First-principles data

PtAg3 in Pm-3m; PET-OMat-S (machine-learned potential); bulk modulus B: 122 GPa
HfSSe in P2/m, (100)-plane biaxial strain: +2.25%; PBE+D3(BJ); maximum first-shell bond length around sulfur: 2.567 angstrom; strain perpendicular to the (100) plane: -0.939 %
Li2InSb in P4/mmm; revPBE (remark: doubtful: it includes the strain energy of another functional's geometry); E_f: -0.3 eV/atom
Hf2Ag in I4/mmm, (001)-plane biaxial strain: +3%; AM05 (remark: doubtful: differences from other cells or methods may come from unequal k-meshes, smearings or other settings); lowest ω_opt(Γ) (< 0 if imaginary): 112.8 1/cm
GaBAs2 in P3m1; PBE+D3; calculated E_g: 0.0 eV
Mn4FeVO8 in C2/m; PBE+U; volume per atom: 12 Å³ per atom
NiZnO2 in P1; rigid-ion Morse (force field) (remark: doubtful: it relaxed to a cell whose proportions differ from the given one's by over 8%); Voigt–Reuss–Hill shear modulus: 49.26 GPa; E_VRH: 134.0 GPa; highest phonon frequency at q = 0 for the cell used in the calculation: 670.0 1/cm; ν (Hill average): 0.360; longitudinal sound velocity v_l (polycrystalline): 6.140 km s⁻¹; v_t (polycrystal): 2.873 km s⁻¹
Co5AlSi2 in Pbam; PBE; volume per atom: 11 Å³ per atom
KMnSb in P4/nmm; PBE+U; volume per atom: 31 Å³ per atom [experiment: volume 29.00 Å³/atom (diffraction)]
Ag2MgC2O6 in R-3, constrained to the Na2MgC2O6 lattice; HSE06; calculated lowest direct bandgap: 3.590 eV
NbP in I41md; r2SCAN; Voigt–Reuss–Hill shear modulus: 114.2 GPa; E_VRH: 286.5 GPa; second-order elastic constant C11: 339.1 GPa; second-order elastic constant C12: 147.9 GPa; second-order elastic constant C13: 125.7 GPa; second-order elastic constant C33: 280.9 GPa [experiment: C11 350 GPa (tetragonal non-centrosymmetric, single crystal, 77 K, ultrasound pulse-echo), C33 280 GPa (tetragonal, 1.8 K, ultrasound pulse-echo with density)]
ZnLu2S4 in Fd-3m; PBEsol; E_f: -1.7 eV/atom
YLuSi2O7 in C2; HSE06@PBE; calculated lowest direct bandgap: 6.636 eV
Fe7CoMnNi5 in P4mm; PBEsol (remark: doubtful); mean density of states in a window of roughly ±0.4 eV centred on E_F: 1.021 states/eV per atom; electron spin polarization in an energy window around E_F: -12.43 %; largest on-site spin moment: 2.501 μ_B
MnCoB4 in Pmm2, (001)-plane biaxial strain: +2.4%; PBEsol; volume per atom: 8 Å³ per atom
zirconium molybdate in P-3m1, (0001)-plane biaxial strain: -0.75%; PBE+D3(BJ); calculated lowest direct bandgap: 3.218 eV
SnTiNb2S8 in P3m1; LDA (remark: doubtful: it includes the strain energy of another functional's geometry); E_f: -1.2 eV/atom
Er5Fe2Pb in I4/mcm; PBE; volume per atom: 25 Å³ per atom
Ga4Al3As7 in R3m, R3m-type order, 14% pairs of dissimilar atoms; GFN1-xTB (tight binding) (remark: without LO-TO splitting); highest-frequency Γ mode without LO–TO splitting: 357 1/cm
Fe2Co3Ag3 in P4mm; r2SCAN; volume per atom: 14 Å³ per atom
Mg2GeSiO6 in R3; MACE-MPA-0 (machine-learned potential); bulk modulus B: 176 GPa
ScInN2 in C2/m, +0.75% biaxial strain in the (001) plane; MACE-MPA-0 (machine-learned potential); E_strain: 1.594 meV/atom; avg. in-plane stress (+ = tension): 2.745 GPa
PbSbAsO6 in P-31c, +2.4% biaxial strain in the (0001) plane, other dimensions held; LDA; conduction-band effective mass: 0.35 m_0
thallium bismuth sulfide in R-3m, at 2 gigapascals; r2SCAN; volume per atom: 26 Å³ per atom [experiment: TlBiS2 (R-3m) at ambient pressure: volume 26.59 Å³/atom (295 K, diffraction)]
HfZrSi2O8 in I-4m2, +2.4% strain along the [100] axis, no transverse cell relaxation; PBEsol; E_strain: 7.815 meV/atom; uniaxial normal stress (compression negative): 9.278 GPa
Sb in Pm-3m; optB88-vdW; mean density of states in a window of roughly ±0.4 eV centred on E_F: 0.545 states/eV per atom
Ga3P2As in Imm2; GW (G0W0 from PBE); calculated E_g: 1.9 eV
CuZnO2 in P-4m2, (001)-plane biaxial strain: +2%; PET-OMat-S (machine-learned potential); volume per atom: 12 Å³ per atom
AuCdSb in F-43m, ε_[001] = +1.2%, uniaxial; PET-OMat-S (machine-learned potential); volume per atom: 25 Å³ per atom
CuInC2O6 in R-3, (0001)-plane biaxial strain: +1.5%; PBEsol+D3(BJ); E_strain: 2.696 meV/atom; avg. in-plane stress (+ = tension): 2.828 GPa
barium manganite in P6_3mc, ferromagnetic; r2SCAN; magnetization M: 0.6 μB per atom
LFP in I-4, NSP calculation; PBEsol+U; energy relative to the ferromagnetically initialized state: 3124 meV per Fe atom